When AgAlS2 (I-42d) is measured, the volume is 20.80 Å³/atom (diffraction).
Task: estimate the PET-OMat-S (machine-learned potential) result for chalcopyrite AgAlS2 (I-42d).
Answer: atomic volume 21.6 Å³/atom

Task: estimate the r2SCAN+SOC result for the (010) surface of Y3C (Immm) (7.4 Å film) (remark: doubtful: it includes the strain energy of another functional's geometry).
Answer: specific surface energy 0.85 J/m²

Task: estimate the r²SCAN result for a (010) slab of Ru₅Pt₂ (#71) (d_slab = 7.6 Å).
Answer: near-Fermi-level density of states (DOS, window half-width ≈ 0.2 eV) 1.181 states/eV per atom

Q: What does BEEF-vdW give for CaNb₂IrPt (#42) (remark: doubtful: the cell and its end members may not have kept one structure)?
A: The CaNb₂Ir₂–CaNb₂Pt₂ mixing energy (I4/mmm endmembers as reference) is 18.63 meV atom⁻¹.

Q: What does HSE give for Te substituting for Cu in delafossite ScCuO2 (R-3m) (1 in 7) (remark: doubtful: it includes the strain energy of another functional's geometry)?
A: The ΔE_sub is 1.52 eV.

Task: estimate the TM result for WTiMo₂Se₇S (#1) (distant dopant pair) (remark: doubtful: it includes the strain energy of another functional's geometry).
Answer: pair interaction energy E_int (negative values indicate attraction) 0.094 eV

Q: What does PET-MAD-S 1.6 (machine-learned potential) give for a (100) slab of Ir₂Si (#62) (d_slab = 5.3 Å)?
A: The specific surface energy is 2.44 J/m².

Task: estimate the PET-OMat-S+D3(BJ) (machine-learned potential) result for a neutral As-site vacancy (V(As)) (8-fold site) in Sr₂CdAs₂ (#36) (30-atom simulation cell, with respect to the elemental phases).
Answer: energy of formation 2.80 eV

Q: What does HSE give for Nb2N3 (Pnma) (remark: doubtful: it includes the strain energy of another functional's geometry)?
A: The formation energy from the elements is -1.01 eV/atom.

Q: What does GGA-PBEsol give for a N-for-O substitution (N(O)) (site 1 of 4) in Rb₂Se₂O₇ (#15) (site fraction 1/28)?
A: The net μ_spin per cell is 1 μ_B and the largest atomic spin magnetic moment is 0.588 μ_B.

Task: estimate the vdW-DF-C09 result for a Li-for-Ge substitution (Li(Ge)) (site 1 of 3) in Sn₂Ge₃S₂Se₃ (#8) (site fraction 1/9) (remark: doubtful: it includes the strain energy of another functional's geometry).
Answer: ΔE_sub -1.63 eV

Task: estimate the HSE result for the (11-20) surface of ZnGaAsS (R3m) (5.9 Å film).
Answer: electron affinity 4.08 eV

Task: estimate the r²SCAN result for NaGaTe₂ (#122).
Answer: B0 24 GPa

Q: What does r²SCAN give for a Nb-for-W substitution (Nb(W)) in wolframite-type magnesium tungstate (site fraction 1/4)?
A: The a is 4.675 Å, the length of lattice vector b is 5.721 Å, the c-axis lattice parameter is 4.978 Å, the average distance from the dopant site to its 6 nearest neighbors is 2.027 Å and the ΔV_atom/V_atom is 1.385 %.

Task: estimate the PBEsol+DMFT result for the (010) surface of FePd6Au5 (Cmmm) (6.0 Å film).
Answer: maximum long-time d-shell magnetic moment in the paramagnetic phase 3.159 μ_B and largest equal-time local magnetic moment of any d shell 3.243 μ_B

When Ag2CdP2S6 (C2/c) is measured, the band gap is 2.49 eV (298 K, diffuse reflectance).
Task: estimate the LDA result for Ag2CdP2S6 (C2/c).
Answer: theoretical VBM–CBM gap 1.65 eV

Task: estimate the r²SCAN result for a neutral Sc-site vacancy (V(Sc)) in MgSc₂Au₄Al (#166) (32 atoms per supercell).
Answer: near-Fermi-level density of states (DOS, window half-width ≈ 0.4 eV) 0.439 states/eV per atom

Task: estimate the HSE12 result for the (11-20) surface of LaCuS2 (P3m1) (12.1 Å film).
Answer: theoretical direct gap Eg,dir 3.101 eV

Task: estimate the BEEF-vdW result for a (110) slab of Au₄Cu₅Zn (#12) (d_slab = 11.2 Å) (remark: doubtful: it includes the strain energy of another functional's geometry).
Answer: specific surface energy 1.12 J/m²

Q: What does HSE12s give for the neutral Ar interstitial (Arᵢ) in Ti₈PdSi₂Sb₄ (#5) (30 atoms per supercell)?
A: The near-Fermi-level density of states (DOS, window half-width ≈ 0.4 eV) is 0.563 states/eV per atom.

Q: What does GGA-PBEsol give for a (110) slab of MgRhCuSn (#216) (d_slab = 6.7 Å) (remark: doubtful)?
A: The near-Fermi-level density of states (DOS, window half-width ≈ 0.2 eV) is 0.508 states/eV per atom.

Task: estimate the B1WC result for Zn4As5P3 (P1) (remark: doubtful: it includes the strain energy of another functional's geometry).
Answer: ZnP₂–ZnAs₂ mixing energy (Pna21 endmembers as reference) 18.25 meV atom⁻¹

Task: estimate the HSE result for a film with its surfaces parallel to the (101̄0) planes of Zr₈NO₂ (around 12 Å in thickness, indices relative to the ordered structure's axes, outermost O exchanged for Se).
Answer: near-Fermi-level density of states (DOS, window half-width ≈ 0.2 eV) 0.592 states/eV per atom

Task: estimate the r²SCAN result for a (100) slab of SrPt₂SnAs (#11) (d_slab = 9.1 Å).
Answer: mean nearest-neighbour (NN) spacing 2.655 Å, slab thickness d between the centres of the outermost atoms 7.331 Å and shortest interatomic distance d_min 2.445 Å